DFT results

1. intermetallic HfPd2Li (Fm-3m, no. 225): PET-OMAD-S (machine-learned potential) enthalpy of formation -0.63 eV/atom
2. zinc-blende GaP (F-43m, no. 216), (001) in-plane biaxial strain of -0.75%: MACE-MPA-0 (machine-learned potential) energy relative to the unstrained structure 0.889 meV atom⁻¹, mean biaxial stress (tension positive) -0.909 GPa
3. antifluorite Li2S (Fm-3m): PBEsol volume per atom 15.1 Å3/atom [measured: volume = 15.62 Å³/atom (diffraction)]
4. face-centered cubic Ir: LDA (VWN) near-Fermi-level density of states (DOS, window half-width ≈ 0.2 eV) 0.898 states/eV per atom, ⟨vF⟩ 8.025 10⁵ m/s, intraband plasma frequency ωp (isotropic average) 10.77 eV, orientation-averaged ρλ product 3.659 10⁻¹⁶ Ω m² [measured: Ir (Fm-3m): product of resistivity and mean free path = 3.8 10⁻¹⁶ Ω m² (film, 295 K, by Fuchs' model, Fuchs-Sondheimer fit of resistivity against thickness)]
5. indium scandium aluminum nitride (InScAl2N4) (R-3m, no. 166): PBE electron effective mass 0.48 m₀
6. cubic K2SiF6 (Fm-3m): PBEsol calculated lowest direct band-gap energy E_dir 7.464 eV [measured: optical gap = 9.6 eV (powder, 7.3 K, exciton peak in synchrotron VUV luminescence excitation spectrum)]
7. hexagonal CW (P-6m2, no. 187): PBEsol ρ × λ parallel to the c axis 27.74 10⁻¹⁶ Ω m²
8. HfNbN (P3m1): MACE-MPA-0 (machine-learned potential) enthalpy of formation -1.12 eV/atom
9. AlBN2 (P-4m2, no. 115): PBEsol volume per atom 8.1 Å3/atom
10. Cd4SSe3 (Cm, no. 8): Stillinger-Weber (force field) volume per atom 26.9 Å3/atom
11. intermetallic RuAgCu2 (P3m1, no. 156): SevenNet-0 (machine-learned potential) bulk modulus B0 118 GPa
12. tin lead oxide (SnPb3O8) (Immm, no. 71): PBEsol average bond length from Sn to its 6 closest atoms 2.089 Å
13. graphite (C) (P6_3/mmc, no. 194), P = 2 GPa: HSEsol calculated Eg 0.00 eV [measured: C (graphite, P63/mmc) at ambient pressure: band gap = 0.0 eV (0 K)]
14. WCu2Pt (P4/mmm): PBEsol (remark: without LO-TO splitting) highest phonon wavenumber at q = 0 (without LO–TO splitting) 205 cm-1
15. scandium indium nitride (ScInN2) (P4/mmm, no. 123), (001) in-plane biaxial strain of -2%: PBEsol (remark: doubtful) average electronic part of the relative permittivity 10.63, orientation-averaged phonon thermal conductivity at room temperature 18.23 W m-1 K-1, κL (⊥ c, 300 K) 21.22 W m-1 K-1, c-axis component of the lattice thermal conductivity tensor at room temperature 12.24 W m-1 K-1, mean phonon thermal conductivity κph at room temperature, excluding phonon-isotope scattering 18.25 W m-1 K-1, directionally averaged long-wavelength refractive index 3.260
16. O2Si (I4_1/amd, no. 141): revPBE volume per atom 9.0 Å3/atom [measured: O2Si (P3221): volume = 12.55 Å³/atom (diffraction)]